DFT results

With r2SCAN+D3(BJ), we obtain for TeP2O6F2 (space group P-3, #147) (+2% (0001) biaxial strain) an average volume per atom of 14.3 Å³/atom.
Experiment gives unstrained Ti2N (P42/mnm) a volume of 12.37 Å³/atom (diffraction). Calculations on epsilon-Ti2N (space group P42/mnm) (-1.2% biaxial strain in the (110) plane) with PBEsol yield an average volume per atom of 11.8 Å³/atom.
Calculations on Nb3WO6 (space group R3) with r²SCAN yield an average volume per atom of 11.3 Å³/atom.
With revTPSS, we obtain for TaRuGe (space group P-6m2, #187) an average volume per atom of 15.1 Å³/atom.
With r²SCAN, we obtain for Fe4RhPd3 (space group P4/mmm, #123) an average volume per atom of 13.7 Å³/atom.
With EAM (force field), we obtain for Mo2CoPtAl8 (space group R3) (-4.5% biaxial strain in the (10-10) plane) an average volume per atom of 15.3 Å³/atom.
Calculations on Cr2Pt9Cu (space group P4/mmm) with PBEsol yield an average volume per atom of 14.3 Å³/atom.
With PET-OMat-S (machine-learned potential), we obtain for VCo2Si (space group Fm-3m) an average volume per atom of 11.4 Å³/atom.
In the lab, HfN (Fm-3m) shows a volume of 11.53 Å³/atom (diffraction). With PBEsol, we obtain for B1 hafnium nitride an average volume per atom of 11.4 Å³/atom.
Calculations on Ti2Co5NiAl4 (space group I4/mmm, #139) (+1.5% uniaxial deformation along [001]) with SevenNet-0 (machine-learned potential) yield an average volume per atom of 12.4 Å³/atom.
With MACE-MPA-0 (machine-learned potential), we obtain for NaPdAu3C6N6 (space group P312) (at 12 GPa) an average volume per atom of 13.3 Å³/atom.
With PET-OMAD-S+D3(BJ) (machine-learned potential), we obtain for C14H24Ge2 (space group C2/m, #12) an average volume per atom of 9.3 Å³/atom.
Calculations on CaAsO3 (space group R-3, #148) with SevenNet-l3i5+D3(BJ) (machine-learned potential) yield an average volume per atom of 11.5 Å³/atom.
With PET-OMAD-S (machine-learned potential), we obtain for AgIn2F7 (space group R-3m) (-1.5% uniaxial strain along [0001]) an average volume per atom of 13.2 Å³/atom.
Calculations on HfMo2Se8 (space group P-3m1, #164) with rev-vdW-DF2 yield an average volume per atom of 28.1 Å³/atom.
Experiment gives WCo3 (P63/mmc) a volume of 11.69 Å³/atom (diffraction). Calculations on D019 WCo3 (space group P63/mmc, #194) with EAM (force field) yield an average volume per atom of 12.1 Å³/atom.